Simulation summary

CaMg₂Pt₃ (space group P4/mmm), fixed CaMg₂Au₃ cell; HSE12; calculated bandgap 0.00 eV
RbAu3Si (space group R3m); DFT-HSE06; unit cell dimension a 6.854 angstrom; lattice parameter c 8.742 angstrom; volumetric mass density 9.867 g/cm³; mean NN distance 2.647 angstrom; average distance between Si and its 6 nearest neighbours 2.532 angstrom
Nb2TiMo (space group C2/m); DFT-PBEsol; lowest optical phonon frequency at Γ (imaginary shown as negative) 134.9 cm^-1; λ 1.005; 300 K electron mean free path 2.822 nm; vs measured: Nb2TiMo (alloy, Im-3m): electron–phonon coupling constant 0.55 (by McMillan's formula, McMillan formula from Tc and Debye temperature)
ReNCl₄ (space group I4), external pressure of 4 GPa; r²SCAN+rVV10; lowest optical phonon frequency at Γ (imaginary shown as negative) 139.9 cm^-1
InBPSb (space group R3m), -0.5% uniaxial strain along [0001]; vdW-DF3-opt1; cell volume per atom 21.8 Å³/atom
Y2CuAgSe4 (space group Cm); DFT-PBEsol; B_0 51 GPa
zincblende BeSe, strained +3% in shear between [001] and [110]; DFT-PBEsol (remark: without LO-TO splitting); highest Γ-point phonon frequency 520 cm^-1; vs measured: BeSe (F-43m): highest zone-centre phonon 501 cm⁻¹ (film, Raman scattering)
CaPd₃B (space group P4mm); DFT-PBEsol; lowest optical phonon frequency at Γ (imaginary shown as negative) 114.4 cm^-1
LuNbO₄ (space group Pban); SevenNet-0 (machine-learned potential) (remark: without LO-TO splitting); highest Γ-point phonon frequency 745 cm^-1
B₆Si (space group R3̄m); AM05; DOS near E_F (about ±0.4 eV) 0.135 states/eV per atom
Zr₂Co₂BiSb (space group P4̄m2), 2/2 superlattice; DFT-r2SCAN; formation enthalpy -0.60 eV per atom
MgZrRh (space group P4/nmm); r²SCAN+SOC; cell volume per atom 18.2 Å³/atom
SrCaO₂ (space group P4/nmm), 2/2 superlattice; DFT-PBEsol; cell volume per atom 15.3 Å³/atom
BTe (space group Fmm2); rev-vdW-DF2; cell volume per atom 21.2 Å³/atom
Hf₂Zr₂CN₃ (space group Pmmm); DFT-r2SCAN; formation enthalpy -1.74 eV per atom
Mo3WO12 (space group Cm), -2.4% biaxial strain in the (001) plane; PET-MAD-S 1.6 (machine-learned potential); cell volume per atom 13.9 Å³/atom
K2NaAs (space group F-43m); DFT-HSE06; calculated minimum direct band gap 1.169 eV
Ta₂Ni₃Rh (space group R3̄m); DFT (LDA) (remark: doubtful: the average over energy may be far from the value at the Fermi level itself, and can even change the other way); DOS near E_F (about ±0.2 eV) 1.131 states/eV per atom
zincblende GaSb, strained +3.6% in shear between [001] and [110]; mBJ; calculated minimum direct band gap 0.657 eV; vs measured: unstrained GaSb (ZnS type, F-43m): band gap 0.7 eV (298 K)
La2Ni3Ge (space group P-6m2), -1% biaxial strain in the (0001) plane; HISS+SOC; cell volume per atom 19.8 Å³/atom
La₄Ti₃O₁₂ (space group R3̄), +2.4% isotropic strain within the (112̄0) plane; DFT-r2SCAN; lowest optical phonon frequency at Γ (imaginary shown as negative) 62.99 cm^-1; mean clamped-ion dielectric constant 5.450; zero-frequency electronic refractive index (directional average) 2.334
TiAlCo₂ (space group P4/mmm); RPA@PBEsol (remark: doubtful: it includes the strain energy of another functional's geometry); enthalpy of mixing ΔH_mix from the Pm3̄m end members TiCo and AlCo -30.79 meV/atom
SiGe₄C (space group P3m1), under uniaxial strain of +1.5% in the [11̄00] direction; PET-MAD-S 1.6 (machine-learned potential); cell volume per atom 18.8 Å³/atom
Mg2Cd2ZnSe5 (space group Imm2); DFT (LDA); hole conductivity effective mass (directional harmonic mean) 0.303 mₑ